DFT results

Measurements on BN (hexagonal (α-BN), P63/mmc) find a band gap of 6.0 eV (approximate). At the PW91 level, w-BN shows a computed energy band gap of 5.23 eV.
According to GGA-PBEsol, AuCu3-type ScIn3 has a minimum optical phonon frequency ω_min at the Γ point (imaginary modes negative) of 90.28 cm-1.
At the GGA-PBEsol level, W3GaN (space group Pm-3m, no. 221) (-3.6% uniaxial strain along [001], other dimensions held) shows a ⟨d_NN⟩ of 2.171 Å, a minimum distance from N to its nearest neighbors of 1.968 Å and a maximum first-shell N–neighbour separation r_max of 2.042 Å.
At the GFN1-xTB (tight binding) level, Nb2Se5 (space group I4/mmm, no. 139) (at 6 GPa) shows a cell volume per atom of 23.3 Å³ per atom.
At the GGA-PBEsol level, SiGe2N4 (space group P21/m) (+2% biaxial strain in the (010) plane) shows an electron band mass of 0.32 m_e.
According to GGA-PBEsol, NbH (space group I4/mmm) has a cell volume per atom of 9.8 Å³ per atom.
According to GGA-PBE, AuCu9Ga2 (space group P3m1, no. 156) (-0.8% biaxial strain in the (0001) plane) has a unit-cell parameter a of 2.707 Å, a lattice constant c of 25.32 Å, a D_calc of 9.386 g/cm^3, a ⟨d_NN⟩ of 2.592 Å, a minimum distance from Au to its nearest neighbors of 2.707 Å and a maximum first-shell Au–neighbour separation r_max of 2.802 Å.
Experiment gives unstrained RbAgO (I4/mmm) a volume of 23.74 Å³/atom (diffraction). At the GGA-PBEsol level, RbAgO (space group I4/mmm, no. 139) (-1% biaxial strain in the (100) plane) shows a cell volume per atom of 23.6 Å³ per atom.
At the r²SCAN level, KNa4LiSb2 (space group R-3m, no. 166) (remark: doubtful: it includes the strain energy of another functional's geometry) shows a formation enthalpy of -0.55 eV per atom.
According to rigid-ion Morse (force field), MgZn3O4 (space group C2/m, no. 12) has a cell volume per atom of 9.2 Å³ per atom.
At the MACE-MPA-0 (machine-learned potential) level, ScAlB2N4 (space group Pm, no. 6) shows a cell volume per atom of 8.7 Å³ per atom.
At the GGA-PBEsol level, LiAu2 (space group P-3m1) (+2.4% biaxial strain in the (0001) plane) shows a unit-cell parameter a of 2.892 Å, a lattice constant c of 6.728 Å, a D_calc of 13.66 g/cm^3, a ⟨d_NN⟩ of 2.692 Å, a minimum distance from Li to its nearest neighbors of 2.692 Å and a maximum first-shell Li–neighbour separation r_max of 2.892 Å.
Measurements on ZnCr2S4 (Fd-3m) find a density of 4.04 g/cm³ (kalininite) and a = 9.94 Å (H1_1 (spinel type), diffraction). According to GGA-PBE, kalininite (ZnCr2S4) has a D_calc of 3.913 g/cm^3, a ⟨d_NN⟩ of 2.370 Å, a unit-cell parameter a of 10.04 Å and a Zn-site bond length averaged over the 4 nearest neighbours of 2.355 Å.
According to PET-OMAD-S (machine-learned potential), Ta3NbWMo3 (space group Cmm2) (+1% biaxial strain in the (001) plane) has a cell volume per atom of 16.5 Å³ per atom.
According to SCAN, Cd4S3Se (space group P3m1, no. 156) has a cell volume per atom of 26.0 Å³ per atom.
According to LDA, a sheet of HfPtSe2Te2 (+0.75% biaxial strain in its plane) has a strain-induced change in total energy of 1.055 meV atom⁻¹ and a mean normal membrane stress (tension positive) of 0.599 N/m.